formula & space group & case & functional & remark & result & measured \\
\hline
ScInN$_2$ & I$\bar{4}$2d, #122 & - & DFT-PBEsol & doubtful & lattice thermal conductivity κ$_L$ along c at room temperature 34.05 W m⁻¹ K⁻¹ & - \\
ScAlN$_2$ & P4/mmm, #123 & - & DFT-PBE & - & directional harmonic mean hole mass ⟨1/m$_h$*⟩⁻¹ 0.287 m0 & - \\
wurtzite beryllium telluride & - & - & PET-OMAD-S (machine-learned potential) & - & volume per atom 22.1 Å³/atom & - \\
ZrTiN$_2$ & P4/mmm, #123 & 1:1 superlattice & PBE+SOC & - & DOS within ~0.4 eV of E$_F$ 0.412 states/eV per atom & - \\
rutile HfO2 & P42/mnm & - & mBJ & - & directional harmonic mean hole mass ⟨1/m$_h$*⟩⁻¹ 2.286 m0 & - \\
marcasite ruthenium diphosphide & - & - & DFT-PBE & - & calculated E$_g$ (direct) 0.934 eV & - \\
IrAgCu$_2$ & I$\bar{4}$m2, #119 & - & MACE-MPA-0 (machine-learned potential) & - & E$_{form}$ 0.31 eV/atom & - \\
Pb$_2$CdSTe$_2$ & P$\bar{3}$m1, #164 & - & DFT-PBEsol & doubtful: the gap is so narrow that the bands may be inverted & electron effective mass 0.19 m0 & - \\
B2 LiMg & Pm-3m & - & DFT (LDA) & - & DOS within ~0.2 eV of E$_F$ 0.407 states/eV per atom; average v$_F$ 9.142 10⁵ m/s & - \\
rock-salt NaCl & Fm-3m & -0.8% uniaxial strain along [110] & PBE+D3(BJ) & - & volume per atom 22.0 Å³/atom & unstrained NaCl (Fm-3m): volume 22.43 Å³/atom (diffraction) \\
α-elemental tin & - & -1% isotropic strain within the (001) plane & PET-OMAD-S (machine-learned potential) & - & lowest optical phonon frequency at Γ (imaginary shown as negative) 183.5 cm-1 & - \\
zincblende zinc(II) sulfide & - & - & DFT-PBEsol & - & volume per atom 19.2 Å³/atom & volume 20.51 Å³/atom (diffraction) \\
hexagonal nickel monosulfide & - & at 15 gigapascals & DFT (LDA) & - & calculated E$_g$ 0.00 eV & NiS (hexagonal NiAs-type, low-temperature phase, P63/mmc) at ambient pressure: band gap 0.15 eV (single crystal, optical reflectivity) \\
rhombohedral BaTiO3 & R3m & at 7.5 GPa & DFT-PBEsol & - & calculated E$_g$ 1.96 eV & BaTiO3 (tetragonal perovskite) at ambient pressure: band gap 3.2 eV (approximate value) \\
3C-carborundum & F$\bar{4}$3m, #216 & -3.6% (001) biaxial strain, out-of-plane dimension fixed & GFN1-xTB (tight binding) & - & electron effective mass 0.42 m0 & unstrained SiC (zincblende, F-43m): electron mass 0.31 m_e \\
AgIn & P-6m2 & - & PET-MAD-S 1.6 (machine-learned potential) & - & volume per atom 20.6 Å³/atom & - \\
K & Im-3m & - & optB88-vdW & - & DOS within ~0.2 eV of E$_F$ 0.670 states/eV per atom; average v$_F$ 8.716 10⁵ m/s & - \\
zinc-blende AlAs & F-43m & -0.5% uniaxial strain along [001] & DFT-r2SCAN & - & calculated E$_g$ 1.76 eV & unstrained AlAs (zincblende, F-43m): band gap 2.13 eV (300 K) \\
Heusler HfNi$_2$Ga & - & - & WC & - & calculated E$_g$ 0.00 eV & - \\
Pd3Pb & Pm-3m & - & PET-OMAD-S (machine-learned potential) & without LO-TO splitting & highest optical phonon frequency at Γ 179 cm-1 & - \\
MgZnO2 & P3m1 & +2% biaxial strain in the (0001) plane & DFT-PBEsol & - & elastic modulus C$_{33}$ 119.4 GPa; elastic modulus C$_{44}$ 50.03 GPa; energy relative to the unstrained structure 4.911 meV per atom; mean in-plane normal stress in the tension-positive convention 3.401 GPa; Poisson's ratio from the Hill-averaged bulk and shear moduli 0.348; speed of sound (longitudinal, polycrystalline) 6.369 km s⁻¹ & - \\
Ga$_2$AlPSb$_2$ & I$\bar{4}$m2, #119 & - & DFT-PBEsol & - & electron effective mass 0.18 m0 & - \\
rocksalt hafnium monocarbide & - & +1% isotropic strain within the (110) plane & DFT-PBE & - & volume per atom 12.7 Å³/atom & - \\
wolfram & - & - & DFT (LDA) & - & volume per atom 15.4 Å³/atom & volume 15.85 Å³/atom (298 K, diffraction) \\
GaB2N2P & P3m1 & - & DFT-PBEsol & - & directional harmonic mean hole mass ⟨1/m$_h$*⟩⁻¹ 0.370 m0; G$_{VRH}$ 107.5 GPa; VRH-averaged elastic modulus E 273.5 GPa; elastic modulus C$_{11}$ 315.5 GPa; elastic modulus C$_{12}$ 164.8 GPa & - \\
Ta$_2$VN$_3$ & P$\bar{6}$m2, #187 & - & PET-OMat-S (machine-learned potential) & without LO-TO splitting & highest optical phonon frequency at Γ 628 cm-1 & - \\
AlGaN$_2$ & P$\bar{4}$m2, #115 & - & PBE+D3(BJ) & - & calculated E$_g$ (direct) 2.695 eV & - \\
Ti$_2$Mg & P6$_3$/mmc, #194 & in the unit cell of Ti$_2$Ga & DFT-PBEsol & - & calculated E$_g$ 0.00 eV & - \\
vacancy-ordered double perovskite Rb2PdBr6 & Fm-3m & - & DFT-r2SCAN & - & theoretical density 4.374 g cm⁻³; average nearest-neighbor distance ⟨d$_{NN}$⟩ 2.761 Å; lattice parameter a 10.47 Å; Pd-site bond length averaged over the 6 nearest neighbours 2.491 Å & a = 10.25 Å (K2PtCl6 type) \\
akimotoite (MgSiO3) & R-3 & at 9 GPa & GLLB-SC & - & electron effective mass 0.45 m0 & - \\
Ta$_3$HfC$_4$ & P4/mmm, #123 & in the unit cell of Ta$_3$TiC$_4$ & revPBE & - & DOS within ~0.2 eV of E$_F$ 0.296 states/eV per atom & - \\
aluminium & - & -1% isotropic strain within the (110) plane & DFT-PBEsol & doubtful: the k-mesh, or the interpolation on it, may be too coarse & electron-phonon coupling strength λ 0.400; mean free path of electrons at room temperature 23.56 nm & unstrained Al (Fm-3m): electron–phonon coupling constant 0.4 \\